Computed values

We ran r²SCAN on a 2D slab of ordered Hf0.5Zr0.5S3 (remark: doubtful) and found that its VBM depth below vacuum is 6.30 eV.

When a (100)-oriented surface of barium zirconium tungsten nitride BaZrWN4 (P2_1/m) (10.9 Å film) is calculated with HSE, the VBM depth below vacuum is 5.30 eV.

We ran AM05 on a (100) film of SrZnAsF (about 8 Å thick, with P for the outermost As) and found that its VBM depth below vacuum is 3.25 eV.

When a sheet of SbSeO (C2) (4 layers) is calculated with HLE17, the VBM depth below vacuum is 6.35 eV.

When a (11-20)-oriented surface of Al4NP3 (R3m) (7.4 Å film) is calculated with BEEF-vdW, the VBM depth below vacuum is 5.95 eV.

When a sheet of HfPt4S2Se8 (Cm) (1 layer) is calculated with HSEsol, the VBM depth below vacuum is 5.81 eV.

When a (11-20)-oriented surface of SnGe4Se2Te3 (R3m) (6.2 Å film) is calculated with GGA-PBEsol (remark: doubtful: the cell's symmetry or starting geometry may have kept it from a lower structure), the VBM depth below vacuum is 4.73 eV.

We ran r²SCAN on the (11-20) surface of BaCo2F6 (P-31m) (10.6 Å film) and found that its VBM depth below vacuum is 5.27 eV.

When W substituting for Mo in a sheet of Cu2MoSe4 (1 in 4) is calculated with GGA-PBEsol, the VBM depth below vacuum is 5.21 eV.

We ran LDA on a (001)-oriented surface of potassium nitrite (P2_1/c) (13.4 Å film) and found that its VBM depth below vacuum is 5.09 eV.

When a (100)-oriented surface of K5H4F (Immm) (5.9 Å film) is calculated with r²SCAN, the VBM depth below vacuum is 3.63 eV.

When a (0001)-oriented surface of tysonite-type bismuth trifluoride (3.6 Å film) is calculated with HISS, the VBM depth below vacuum is 9.79 eV.

We ran GGA-PBEsol on a (001)-oriented slab of lithium calcium arsenide LiCaAs (about 8 Å thick, with Ba for the outermost Ca) and found that its VBM depth below vacuum is 1.90 eV.

When a (11-20)-oriented surface of potassium hexafluorobromate (R-3m) (11.5 Å film) is calculated with r²SCAN, the VBM depth below vacuum is 8.53 eV.

When the (100) surface of ScCuSSe (C2/m) (12.4 Å film) is calculated with HISS, the VBM depth below vacuum is 5.53 eV.

We ran r²SCAN on the (11-20) surface of alpha-Fe2O3 (R-3c) (7.0 Å film) and found that its VBM depth below vacuum is 5.88 eV. In experiments on Fe2O3 (hematite (alpha, corundum type), R-3c), the ionisation energy is 6.6 eV (film, photoelectron spectroscopy).

When a 2D slab of zirconium tin selenide ZrSn3Se8 (P2/m) (2 layers) is calculated with LDA, the VBM depth below vacuum is 6.26 eV.

We ran rev-vdW-DF2 on a 2D slab of ordered Hf0.8Zr0.2Se2 (C2/m) (2 layers) and found that its VBM depth below vacuum is 5.67 eV.

We ran HSE on a (001)-oriented surface of K2CdGeSe4 (I-42m) (16.9 Å film) and found that its VBM depth below vacuum is 5.73 eV.

We ran HISS+SOC on the (010) surface of CdZn3Te4 (Cm) (8.7 Å film) and found that its VBM depth below vacuum is 5.83 eV.

When a (11-20)-oriented surface of potassium lanthanum bromide K3LaBr6 (R-3) (16.5 Å film) is calculated with HSE, the VBM depth below vacuum is 7.00 eV.

When the (010) surface of La4AuBr5 (C2/m) (4.1 Å film) is calculated with HSE, the VBM depth below vacuum is 2.72 eV.

We ran HSE06+D3 on a 2D slab of YSiTe3 (P-31m) (1 layer) and found that its VBM depth below vacuum is 6.17 eV.

We ran WC on a (001)-oriented slab of barium magnesium sulfide BaMgS2 (about 9 Å thick (on the ordered crystal's own axes)) and found that its VBM depth below vacuum is 4.15 eV.

We ran HSEsol on a 2D slab of HgNO3I (Pnma) (1 layer) and found that its VBM depth below vacuum is 7.82 eV.

When a (100)-oriented surface of Ga6PAs5 (C2) (11.9 Å film) is calculated with PBEsol+D3(BJ), the VBM depth below vacuum is 4.99 eV.

We ran r²SCAN on a (010)-oriented surface of ordered GaP0.75Sb0.25 (Cm) (4.0 Å film) and found that its VBM depth below vacuum is 5.58 eV.

When a 2D slab of BiSb5Se6Te3 (Cm) (1 layer) is calculated with rMS-RPBEl, the VBM depth below vacuum is 5.36 eV.

When a (010)-oriented surface of ordered ZnSe0.2Te0.8 (Cm) (8.5 Å film) is calculated with BEEF-vdW, the VBM depth below vacuum is 5.52 eV.

When a (11-20)-oriented surface of magnesium beryllium phosphide MgBe2P2 (P-3m1) (12.7 Å film) is calculated with SOGGA, the VBM depth below vacuum is 4.60 eV.

We ran HSEsol on a 2D slab of Mn2GeI6 and found that its VBM depth below vacuum is 6.61 eV.

We ran HSEsol on a 2D slab of tin(II) bromide (P-3m1) (2 layers) and found that its VBM depth below vacuum is 6.92 eV.